LiSbSe₂ in Cm, monoclinic was studied in DFT (LDA), where its atomic volume equals 22.3 Å³/atom.

InB2P3 in R3 was studied in DFT-PBE, where its atomic volume equals 16.2 Å³/atom.

Within MACE-MPA-0 (machine-learned potential), ordered Ga₀.₆Al₀.₄Sb in R3m, rhombohedral (-1.5% uniaxial deformation along [1-100]) is found to have an atomic volume of 29.6 Å³/atom.

GeSi2 in I-4m2 was studied in DFT-r2SCAN, where its atomic volume equals 20.9 Å³/atom.

Within DFT-PBE, MoSiC₂ in P-4m2, tetragonal is found to have an atomic volume of 11.9 Å³/atom.

Within GFN1-xTB (tight binding), ordered Sn₀.₃₇₅Ge₀.₃₇₅Si₀.₂₅ in P3m1, trigonal (at 6 gigapascals) is found to have an atomic volume of 24.7 Å³/atom.

ScBi2FeO6 in R3 (+2.25% biaxial strain in the (0001) plane) was studied in PET-OMat-S (machine-learned potential) (remark: not the ground state), where its atomic volume equals 13.9 Å³/atom.

Within PET-OMAD-S (machine-learned potential), CsPbClBr₂ in P4/mmm, tetragonal (at 1 gigapascals) is found to have an atomic volume of 37.2 Å³/atom.

Within DFT-PBEsol, ordered Zr₀.₅Ti₀.₅Si₂ in Amm2, orthorhombic is found to have an atomic volume of 15.1 Å³/atom.

Within DFT-PBE, ordered Ga₀.₅Al₀.₅N in P3m1, trigonal (P3m1 ordering, 50% unlike pairs) is found to have an atomic volume of 11.2 Å³/atom.

Pb3Ti2SnO9 in Cm (+1.5% biaxial strain in the (001) plane) was studied in MACE-MPA-0 (machine-learned potential), where its atomic volume equals 15.0 Å³/atom.

Within DFT-PBE, cubic CsPbBr₃ in Pm-3m, cubic (biaxial ε∥ = +0.75%, (001) plane) is found to have an atomic volume of 43.9 Å³/atom. Experiment gives unstrained CsPbBr3 (Pm-3m) a volume of 40.45 Å³/atom (diffraction).